Simulation summary

Task: estimate the MACE-MPA-0 (machine-learned potential) result for B2 NiSi [Pm-3m] (remark: without LO-TO splitting).
Answer: highest optical phonon frequency at Γ 254 cm^-1
When NiSi (Pnma) is measured, the highest zone-centre phonon is 398 cm⁻¹ (film, Raman scattering at room temperature).

Q: What does DFT (r2SCAN) give for alpha-Zr (-2.4% biaxial strain in the (0001) plane)?
A: The atomic volume is 23 A^3/atom.
Experiment gives unstrained Zr (P63/mmc) a volume of 23.28 Å³/atom (diffraction).

Task: estimate the DFT (PBE) result for Ti4Fe2Ge5 [Ibam].
Answer: magnetic moment 0.0 Bohr magnetons per atom

Q: What does RPBE give for D019 Al3Y [P6_3/mmc] (-3.6% biaxial strain in the (0001) plane)?
A: The lowest q = 0 optical phonon frequency ν_opt (minus sign if imaginary) is 133.0 cm^-1.

Q: What does PET-OMat-S (machine-learned potential) give for CrLaGe3 [P6_3/mmc] (+3% uniaxial strain along [11-20])?
A: The E_strained − E_unstrained is 8.070 meV per atom and the uniaxial stress σ (positive in tension) is 4.198 GPa.

Task: estimate the rev-vdW-DF2 result for Nb3MoSe8 [Pmm2] (remark: doubtful).
Answer: near-Fermi-level density of states (DOS, window half-width ≈ 0.4 eV) 0.632 states/eV per atom

Task: estimate the PET-OMat-S (machine-learned potential) result for HgCa2Sb [Fm-3m] (+2% biaxial strain in the (111) plane).
Answer: E_strained − E_unstrained 4.134 meV per atom and average of the two in-plane principal stresses (tension taken as positive) 1.147 GPa

Task: estimate the DFT (PBEsol) result for PtRuPd2Si8 [Pmm2] (remark: doubtful: it includes the strain energy of another functional's geometry).
Answer: formation energy from the elements -0.4 eV/atom